DFT results

According to rev-vdW-DF2, MgIn2S4 [Imma] has a theoretical bandgap of 0.91 eV.

At the GGA-PBE level, K2FeGe3Se8 [P21] (remark: in its own antiferromagnetic order) shows a net magnetic moment μ of 0.00 μB per atom.

According to LAK, NbNi3 [Pmmn] has a lattice constant a of 4.283 Å, a lattice constant b of 5.143 Å and a unit cell dimension c of 4.586 Å. Measurements on it find a = 4.25, b = 5.11, c = 4.54 Å (diffraction, on the paper's own axes).

According to r2SCAN0, zinc-blende CuCl [F-43m] has a C33 of 58.8 GPa, a C44 of 14.7 GPa and a C66 of 14.7 GPa. When it is measured, the C44 is 14.5 GPa (sphalerite, 300 K).

According to PBE+D3, alpha-FeP4 has a lattice constant a of 4.569 Å, a lattice constant b of 13.543 Å, a unit cell dimension c of 6.937 Å and an angle β between lattice vectors a and c of 101.49 degrees.

According to r2SCAN+U, with HSE06's ε∞, rutile MnF2 [P42/mnm] (remark: with the DFT code's ε∞) has a static εr of 7.2.

At the HSEsol level, LiClO4 [Pnma] shows a volume of 11.7 Å³ per atom. Experimentally, LiClO4 (Pnma) has a volume of 11.91 Å³/atom (173 K, diffraction).

At the r²SCAN level, Mn2O3 [Pbca] (remark: in its own antiferromagnetic order) shows a net magnetic moment μ of 0.00 μB per atom.